DFT results

At the GGA-PBEsol level, monoclinic Sn2Ge3Se2Te3 in Cm (+3% biaxial strain in the (001) plane, other dimensions held) shows a strain energy of 14.77 meV/atom and an average in-plane normal stress (+ tensile, − compressive) of 2.757 GPa.

At the GGA-PBEsol level, hexagonal NbSiC2 in P6_3mc shows a lowest zone-center optical phonon frequency (negative if imaginary) of 83.73 cm⁻¹.

At the PET-MAD-S 1.6 (machine-learned potential) level, orthorhombic Ca2SrTi3O9 in Amm2 (-3% uniaxial strain along [100]) shows a strain energy of 8.285 meV/atom and a σ (uniaxial, tension positive) of -7.352 GPa.

At the rSCAN level, wurtzite ZnS in P63mc shows an average electron effective mass of 0.19 m0. As measured, it has an electron mass of 0.28 m_e (experimental value quoted from Madelung's 1992 compilation).

According to GGA-PBE, tetragonal WSi2 in I4/mmm (-2.25% uniaxial strain along [100], other dimensions held) (remark: doubtful: differences from other cells or methods may come from unequal k-meshes, smearings or other settings) has a lowest zone-center optical phonon frequency (negative if imaginary) of 266.3 cm⁻¹.

According to GGA-PBE, Al2AsN in P-4m2 has a formation enthalpy of -0.6 eV per atom.

At the GGA-PBEsol level, monoclinic In2GaP3 in Cm shows a m_h* (harmonic average over directions) of 0.145 m0.

At the LDA level, monoclinic Sn4Ge2Se3Te3 in P2/m (at 4 GPa) shows a calculated energy gap of 0.0 eV.

According to MACE-MPA-0 (machine-learned potential), orthorhombic Ti2NbMo3 in Cmmm (-2.4% biaxial strain in the (001) plane) has a strain energy of 17.33 meV/atom and an average in-plane normal stress (+ tensile, − compressive) of -7.356 GPa.

At the GGA-PBE level, tetragonal Be15Cr6Pd8 in I-42m shows a formation enthalpy of -0.2 eV per atom.

According to GGA-PBE, tetragonal MnCoNi6 in P4/mmm (+1.6% biaxial strain in the (001) plane) has an electronic DOS in a window of about ±0.2 eV centered on the Fermi energy of 1.162 states/eV per atom, a spin polarisation in the vicinity of the Fermi level of -62.47 % and a highest spin magnetic moment among all atomic sites of 3.206 μB.

At the GGA-PBEsol level, orthorhombic MnCoPtNi in Pmmm shows a formation enthalpy of -0.1 eV per atom.

According to GGA-PBEsol, AgW2O6 in Fm-3m has an electronic DOS in a window of about ±0.2 eV centered on the Fermi energy of 0.155 states/eV per atom.

According to LDA, K2AgBr3 in P-3m1 has a mean atomic volume of 28 Å³ per atom.

According to GGA-PBE, a sheet of Al2TeSe (remark: doubtful) has a conduction band minimum below the vacuum level of 3.7 eV.

According to CHGNet 0.3.0 (machine-learned potential), monoclinic InGa3O6 in Cm (-0.8% biaxial strain in the (100) plane) has a strain energy of 0.554 meV/atom and an average in-plane normal stress (+ tensile, − compressive) of -1.007 GPa.